{"formula": "NiW2", "sg": "Fm-3m", "xc": "EAM (force field)", "remark": "doubtful: the cell is unstable against strain in DFT", "Voigt–Reuss–Hill shear modulus [GPa]": 40.31, "modulus of elasticity (Hill average) [GPa]": 113.1, "second-order elastic constant C11 [GPa]": 252.5, "second-order elastic constant C12 [GPa]": 165.0, "second-order elastic constant C44 [GPa]": 38.17, "ν_VRH": 0.403}
{"formula": "Zr2SnPtSe8", "case": "atomically thin sheet, uniaxial strain of +1.6% parallel to the shortest primitive vector", "xc": "LDA", "strain energy [meV per atom]": 1.153, "uniaxial stress (tension positive) [N/m]": 0.674}
{"formula": "WCrO6", "case": "atomically thin sheet", "xc": "SCAN", "remark": "doubtful", "conduction band minimum below the vacuum level [eV]": 8.35}
{"formula": "TaW2Mo", "sg": "No. 10", "case": "uniaxially strained by +1% along [010]", "xc": "PBEsol", "longest Mo–neighbour distance in the first coordination sphere [Å]": 2.756, "average transverse strain [%]": -0.304}
{"formula": "ordered Cd0.2Zn0.8S", "sg": "No. 160", "case": "uniaxially strained by +0.75% along [0001]", "xc": "PET-MAD-S 1.6 (machine-learned potential)", "strain energy [meV per atom]": 0.439, "uniaxial normal stress (compression negative) [GPa]": 0.879}
{"formula": "Ni2PBr", "sg": "No. 156", "xc": "PBEsol", "atomic volume [Å3/atom]": 17.1}
{"formula": "TiWO5", "sg": "Amm2", "case": "+2.4% biaxial strain in the (010) plane", "xc": "PBE", "remark": "doubtful", "average DOS within approximately ±0.2 eV of the Fermi level [states/eV per atom]": 0.088}
{"formula": "LiNiP2O7", "sg": "No. 5", "case": "ε_biax = +1.6% in the (100) plane", "xc": "r2SCAN", "magnetic moment [Bohr magnetons per atom]": 0.09}
{"formula": "VOCl", "sg": "Pmmn", "case": "+2.25% biaxial strain in the (001) plane, other dimensions held", "xc": "r²SCAN+D3(BJ)", "maximum local spin moment [Bohr magnetons]": 1.545, "strain energy [meV per atom]": 10.77, "average in-plane stress (tensile positive) [GPa]": 4.515, "experiment": "unstrained VOCl (orthorhombic, Pmmn): ordered moment = 1.48 μB (for V, 4 K)"}
{"formula": "La2LuAl3Se9", "sg": "No. 65", "case": "P = 6 GPa", "xc": "PBE", "atomic volume [Å3/atom]": 22.4}
{"formula": "wurtzite Si0.5Ge0.5", "case": "uniaxially strained by -1.2% along [11-20]", "xc": "LDA", "remark": "without LO-TO splitting", "ω_max(Γ) [cm⁻¹]": 417, "experiment": "Si0.5Ge0.5 (diamond-type random alloy, Fd-3m): highest zone-centre phonon = 490 cm⁻¹ (film, 300 K, Raman scattering)"}
{"formula": "Na2SnCl6", "sg": "No. 225", "xc": "r²SCAN0", "theoretical E_gap [eV]": 4.63}
{"formula": "MoCoAl10", "sg": "No. 148", "case": "ε_biax = +1.6% in the (0001) plane", "xc": "LDA", "atomic volume [Å3/atom]": 14.6}
{"formula": "cubic perovskite CsPbBr3", "xc": "r2SCAN", "ν_VRH": 0.310, "longitudinal sound speed in the polycrystalline material [km/s]": 2.704, "isotropic aggregate VS [km/s]": 1.418, "elastic Debye temperature θD [K]": 135.8}
{"formula": "Bi2RuFeO6", "sg": "No. 146", "xc": "MACE-MPA-0 (machine-learned potential)", "Voigt–Reuss–Hill shear modulus [GPa]": 39.74, "modulus of elasticity (Hill average) [GPa]": 105.4, "second-order elastic constant C11 [GPa]": 169.3, "second-order elastic constant C12 [GPa]": 98.33, "second-order elastic constant C13 [GPa]": 68.71, "second-order elastic constant C33 [GPa]": 122.5}
{"formula": "ordered Mg0.5Zn0.25Hg0.25S0.25Te0.75", "sg": "No. 25", "xc": "r2SCAN", "effective mass of electrons [m₀]": 0.15}
{"formula": "KLaSiS4", "sg": "No. 11", "xc": "r2SCAN", "remark": "doubtful", "hole conductivity effective mass (directional harmonic mean) [m₀]": 0.713}
{"formula": "Al2B4N3P3", "sg": "No. 38", "xc": "PBE+D3(BJ)", "hole conductivity effective mass (directional harmonic mean) [m₀]": 0.552}
{"formula": "LiLaSb2", "sg": "No. 129", "case": "(001) in-plane biaxial strain of -2.25%, no out-of-plane cell relaxation", "xc": "PBEsol", "remark": "doubtful", "average DOS within approximately ±0.2 eV of the Fermi level [states/eV per atom]": 0.169}
{"formula": "TaTi3Si4", "sg": "No. 47", "case": "uniaxially strained by +0.8% along [100]", "xc": "PBEsol", "longest Ti–neighbour distance in the first coordination sphere [Å]": 2.884, "average transverse strain [%]": -0.270}
{"formula": "Li2YInO4", "sg": "No. 119", "xc": "PBEsol", "ΔEf [eV atom⁻¹]": -2.36}
{"formula": "CaPd2P2", "sg": "No. 139", "case": "ε_biax = +3% in the (001) plane", "xc": "PBE", "average DOS within approximately ±0.2 eV of the Fermi level [states/eV per atom]": 0.347}
{"formula": "Hg4P", "sg": "R-3m", "xc": "PBEsol", "theoretical density [g/cm³]": 12.85, "mean NN distance [Å]": 3.016, "lattice parameter along the a axis [Å]": 3.016, "c-axis lattice parameter [Å]": 41.00, "mean distance d_avg of the 12 nearest atoms from the P site [Å]": 3.041}
{"formula": "wurtzite HgTe", "sg": "No. 186", "case": "ε_biax = +0.75% in the (11-20) plane", "xc": "PBEsol", "lowest optical-branch frequency at the BZ center (negative for an imaginary mode) [cm⁻¹]": 18.16}
{"formula": "ordered In0.75Ga0.25Se0.75S0.25", "sg": "No. 156", "case": "ε_biax = +3% in the (0001) plane", "xc": "HSEsol", "remark": "doubtful: the step to a band edge, which was taken from another method's bands, may not hold here", "theoretical E_gap [eV]": 0.30}
{"formula": "ZrTiO4", "sg": "I-4m2", "case": "+1% biaxial strain in the (001) plane", "xc": "LDA", "remark": "doubtful", "hole conductivity effective mass (directional harmonic mean) [m₀]": 2.333}
{"formula": "zinc-blende CuBr", "xc": "r2SCAN", "theoretical E_gap [eV]": 0.89, "experiment": "band gap = 2.98 eV (zincblende)"}
{"formula": "MnFeCo3Ni3", "sg": "No. 115", "case": "ε_biax = +3.6% in the (001) plane", "xc": "MEAM (force field)", "atomic volume [Å3/atom]": 11.6}
{"formula": "Mg3Ag4In", "sg": "No. 166", "case": "ε_biax = +0.5% in the (0001) plane", "xc": "vdW-DF2", "atomic volume [Å3/atom]": 20.7}
{"formula": "rock-salt PbTe", "xc": "HSE06", "theoretical minimum vertical band gap [eV]": 1.196, "experiment": "smallest direct gap = 0.32 eV (rocksalt, 300 K)"}
{"formula": "Ti5Nb2N7", "sg": "No. 12", "case": "ε_biax = +2.25% in the (010) plane", "xc": "PBE", "longest N–neighbour distance in the first coordination sphere [Å]": 2.227, "ε⊥ (normal to the (010) plane) [%]": -1.449}
{"formula": "Cs3CeBr6", "sg": "No. 225", "case": "P = 1.5 GPa", "xc": "PBEsol", "atomic volume [Å3/atom]": 43.5}